First-principles data

[r2SCAN] MgMoN2 [P63/mmc], +0.8% uniaxial strain along [11-20]: V/N = 9.7 Å3/atom [experiment: unstrained MgMoN2 (P63/mmc): volume = 9.68 Å³/atom (298 K, diffraction)]
[PBEsol] InSc₂YN₄ [Pmm2], +2% equibiaxial strain in (010): V/N = 12.6 Å3/atom
[PET-OMat-S+D3(BJ) (machine-learned potential)] ScSbO₄ [Cmmm], uniaxially strained by +0.8% along [010]: V/N = 12.1 Å3/atom
[LDA] GaAl4P4As [R3m]: V/N = 20.4 Å3/atom